Computed values

Calculations on Ge₂ZrTiO₆ in R3m, #160 (uniaxial strain ∥ [0001]: +2.4%) with SevenNet-0 (machine-learned potential) yield a mean atomic volume of 14.1 A^3/atom. Calculations on AlInAs2 in P-3m1 (at 2 GPa) with GFN1-xTB (tight binding) yield a mean atomic volume of 20.7 A^3/atom. With Buckingham (force field), we obtain for TiO₂-II (uniaxial strain ∥ [001]: -0.8%) a mean atomic volume of 10.0 A^3/atom. When unstrained TiO2 (P42/mnm) is measured, the volume is 10.40 Å³/atom (diffraction). With PBEsol, we obtain for BaCaNb₂O₆ in P4/mmm, #123 a mean atomic volume of 13.1 A^3/atom. Calculations on MoRu₂Pt₂Al₄ in P3m1, #156 with PBEsol yield a mean atomic volume of 16.9 A^3/atom. With PBE, we obtain for C in Fd-3m, #227 a mean atomic volume of 5.7 A^3/atom. In the lab, it shows a volume of 5.67 Å³/atom (323 K, diffraction). With PET-OMat-S (machine-learned potential), we obtain for MnFe₄ in Fmmm, #69 a mean atomic volume of 11.3 A^3/atom. With PBE, we obtain for ordered TlCl₀.₂₅Br₀.₇₅ in Cmmm, #65 a mean atomic volume of 32.2 A^3/atom. With PBEsol, we obtain for Cr₃Ga in Pm-3n, #223 a mean atomic volume of 11.7 A^3/atom. Experimentally, Cr3Ga (Pm-3n) has a volume of 12.58 Å³/atom (diffraction). Calculations on BiGaSe₂Te in R3m, #160 with PET-MAD-S 1.6+D3(BJ) (machine-learned potential) yield a mean atomic volume of 26.9 A^3/atom. Calculations on vacancy-ordered double perovskite Cs₂SnCl₆ ((001) in-plane biaxial strain of +0.75%) with PBEsol yield a mean atomic volume of 31.0 A^3/atom. In experiments on unstrained Cs2SnCl6 (Fm-3m), the volume is 30.78 Å³/atom (diffraction). Calculations on HfZr₆TiN₈ in P2/m, #10 with PET-OMat-S (machine-learned potential) yield a mean atomic volume of 11.8 A^3/atom. Calculations on InB₃P₄ in P-43m, #215 with PBE yield a mean atomic volume of 15.0 A^3/atom. Calculations on TaVN₂ in P-6, #174 (uniaxial strain ∥ [1-100]: +0.75%) with PBEsol yield a mean atomic volume of 10.2 A^3/atom. With r2SCAN, we obtain for Cu₄GaAsO₈ in I-4m2, #119 a mean atomic volume of 10.9 A^3/atom. Calculations on ZrWN2 in P-6 (-1.5% biaxial strain in the (10-10) plane) with MACE-MPA-0 (machine-learned potential) yield a mean atomic volume of 11.7 A^3/atom. With PBEsol, we obtain for Nb3Mo3PtAl in Pmm2 a mean atomic volume of 15.9 A^3/atom. Calculations on LaRu₃Si₂ in P6/mmm, #191 ((0001) in-plane biaxial strain of +2.4%) with PBEsol yield a mean atomic volume of 16.5 A^3/atom. In experiments on unstrained LaRu3Si2 (P63/m), the volume is 16.55 Å³/atom (diffraction). With LDA, we obtain for Zn₂C in Fm-3m, #225 a mean atomic volume of 10.9 A^3/atom. With PBEsol, we obtain for SnSi₃C₂Ge₂ in Pmm2, #25 ((001) in-plane biaxial strain of +1.6%) a mean atomic volume of 16.7 A^3/atom. Calculations on PbRuO₄ in P-42₁m, #113 ((100) in-plane biaxial strain of -3%) with MACE-MPA-0 (machine-learned potential) yield a mean atomic volume of 12.7 A^3/atom. Calculations on Mg₄MoN₄ in P-43m, #215 with PET-OMat-S (machine-learned potential) yield a mean atomic volume of 12.8 A^3/atom. Calculations on HfIr3 in Pm-3m with PBE yield a mean atomic volume of 15.6 A^3/atom. In the lab, it shows a volume of 15.23 Å³/atom (diffraction). Calculations on Hf₂ZrC₃ in Cmcm, #63 ((001) in-plane biaxial strain of -2.4%) with PBE yield a mean atomic volume of 12.3 A^3/atom. Calculations on HfTi₂TaSi₈ in Pm, #6 (P = 2 GPa) with PBEsol yield a mean atomic volume of 14.4 A^3/atom. Calculations on HfV2C2Si in P3m1 (-2.4% biaxial strain in the (0001) plane) with PET-OMat-S (machine-learned potential) yield a mean atomic volume of 11.7 A^3/atom. With PBEsol, we obtain for In2TeS in Ima2 a mean atomic volume of 27.7 A^3/atom. With SevenNet-l3i5+D3(BJ) (machine-learned potential), we obtain for ordered SnS₁.₇₅Se₀.₂₅ in Pm, #6 a mean atomic volume of 23.4 A^3/atom. With PET-OMat-S+D3(BJ) (machine-learned potential), we obtain for ordered Ge₀.₅Si₀.₅O₂ in Cmmm, #65 a mean atomic volume of 8.7 A^3/atom. Calculations on NbCr₂AlP₄ in Pm, #6 (P = 6 GPa) with PBE yield a mean atomic volume of 14.3 A^3/atom. Calculations on InGa5P3As3 in Cm with PET-OMat-S (machine-learned potential) yield a mean atomic volume of 23.2 A^3/atom. Calculations on HfTa₂C₃ in C2/m, #12 with SevenNet-l3i5 (machine-learned potential) yield a mean atomic volume of 11.6 A^3/atom.